First-principles data

| crystal | space group | case | theory | volume [A^3/atom] | experiment |
|---|---|---|---|---|---|
| CuNbPtS4 | I-4 | - | r²SCAN | 23 | - |
| SiP2O7 | P21 | - | r²SCAN | 11 | SiP2O7 (P21/c): volume 11.01 Å³/atom (diffraction) |
| orthorhombic FeAlB | No. 63 | - | r²SCAN | 10 | - |
| tetragonal MgMnN2 | No. 82 | - | r²SCAN | 12 | - |
| Mn4GeSe2 | C2/m | - | r²SCAN | 23 | - |
| trigonal Cr2O3 | No. 150 | - | r2SCAN+U | 10 | Cr2O3 (R-3c): volume 9.64 Å³/atom (diffraction) |
| Mo3Be4B4 | I4/mmm | - | r²SCAN | 9 | - |
| monoclinic TiWN3 | No. 10 | - | r²SCAN | 10 | - |
| cubic Cs2AgI | No. 225 | - | r²SCAN | 47 | - |
| orthorhombic Fe2In3GaO9 | No. 63 | - | r2SCAN+U | 12 | - |
| tetragonal Sc2O3 | No. 87 | non-spin-polarized | r²SCAN | 16 | Sc2O3 (Ia-3): volume 11.89 Å³/atom (296 K, diffraction) |
| Ca4As6O19 | I23 | - | r²SCAN | 11 | - |
| monoclinic Cs2Ba3Bi4 | No. 14 | - | r2SCAN+rVV10 | 45 | - |
| orthorhombic Ba3Fe2B4C4AsP | No. 41 | - | r²SCAN | 16 | - |
| tetragonal Nb11MoSb4 | No. 115 | - | r²SCAN | 18 | - |
| tetragonal BaSe2S | No. 113 | - | r2SCAN+rVV10 | 27 | - |
| monoclinic Cu2Co3O4 | No. 3 | - | r2SCAN+U | 12 | - |
| orthorhombic Ca3Cu8O11 | No. 59 | - | r2SCAN+U+rVV10 | 11 | - |
| tetragonal VCu2Au | No. 129 | - | r²SCAN | 14 | - |
| orthorhombic CaNiAu5As3 | No. 36 | - | r²SCAN | 19 | - |
| CuCd4O5 | C2/m | - | r2SCAN+U | 12 | - |
| rhombohedral SiB2O5 | No. 155 | - | r2SCAN+rVV10 | 14 | - |
| hexagonal SrRh2Se4 | No. 174 | - | r²SCAN | 21 | - |
| monoclinic SrCaMoTe4 | No. 10 | - | r²SCAN | 32 | - |